Simulation summary

CsTiBr3 in P6_3/mmc
functional: r2SCAN+rVV10
volume: 31.3 Å³ per atom
experiment: volume 32.27 Å³/atom (diffraction)